Calculated properties

compound  space group  system  measured  theory  remark  result
Mg2Ir5NiB2  #127  -  -  PBE  -  mean atomic volume 12.9 Å³/atom
Ti2MoNbRu4  Pmmm  -3.6% biaxial strain in the (100) plane, other dimensions held  -  WC  -  mean density of states in a window of roughly ±0.2 eV centred on E_F 0.791 states/eV per atom
Nb3TiN4  #187  -3% biaxial strain in the (0001) plane  -  PBE  -  unit-cell edge length a 2.860 angstrom; c-axis lattice parameter 11.45 angstrom; volumetric mass density 7.835 g/cm3; average nearest-neighbor distance ⟨d_NN⟩ 2.177 angstrom; min. Ti–1NN distance 2.151 angstrom; longest center-to-vertex distance in the Ti coordination polyhedron 2.151 angstrom
zinc blende ZnSe  #216  +1.5% biaxial strain in the (001) plane  unstrained ZnSe (zinc blende, F-43m): highest zone-centre phonon 205 cm⁻¹ (powder, 300 K, Raman scattering)  PBE  without LO-TO splitting  highest-frequency Γ mode without LO–TO splitting 214 cm⁻¹
GaAlAs2  #8  -0.75% uniaxial strain along [100]  -  PBEsol  -  unit-cell edge length a 26.16 angstrom; unit-cell parameter b 4.035 angstrom; c-axis lattice parameter 6.968 angstrom; volumetric mass density 4.469 g/cm3; average nearest-neighbor distance ⟨d_NN⟩ 2.453 angstrom; min. Ga–1NN distance 2.455 angstrom
V2CO  #166  at 1.5 GPa  -  LDA  -  calculated bandgap energy 0.00 eV
Cu2ZnGeSe4  #82  -4.5% biaxial strain in the (100) plane  -  CHGNet 0.3.0 (machine-learned potential)  -  total energy per atom referenced to zero strain 7.963 meV atom⁻¹; mean in-plane normal stress in the tension-positive convention -1.359 GPa
wurtzite CdS  -  -  static permittivity 8.7 (300 K)  PBE  doubtful  static dielectric constant κ 10.0
LiInO2  #141  +2.4% biaxial strain in the (100) plane  -  PBEsol  -  lowest zone-center optical phonon frequency (negative if imaginary) 125.3 cm⁻¹; relative permittivity ε_r (electronic contribution, averaged over directions) 4.424; long-wavelength index of refraction (isotropic average) 2.103
TbAs  Fm-3m  -  a = 5.824 Å (NaCl type)  PBEsol  -  unit-cell edge length a 5.759 angstrom; volumetric mass density 8.133 g/cm3; average nearest-neighbor distance ⟨d_NN⟩ 2.879 angstrom; min. Tb–1NN distance 2.879 angstrom; longest center-to-vertex distance in the Tb coordination polyhedron 2.879 angstrom
Mg2CrMoO8  #38  -1.5% uniaxial strain along [100]  -  LDA+U  -  calculated E_g^dir 2.790 eV
MgCdSnGeO6  #146  -1.5% biaxial strain in the (0001) plane  -  PET-OMat-S (machine-learned potential)  -  mean atomic volume 11.2 Å³/atom
spinel Y2CdS4  -  +3% biaxial strain in the (001) plane, other dimensions held  -  PBEsol  -  average electron effective mass 0.21 m₀
Ga4N  #221  -  -  LDA  -  mean atomic volume 15.6 Å³/atom
4Hc-TaSe2  -  -  volume 21.75 Å³/atom (diffraction)  PBE+D3(BJ)  -  mean atomic volume 21.0 Å³/atom
InBPAs  #156  +1.6% biaxial strain in the (10-10) plane, other dimensions held  -  RPBE  -  mean density of states in a window of roughly ±0.2 eV centred on E_F 0.056 states/eV per atom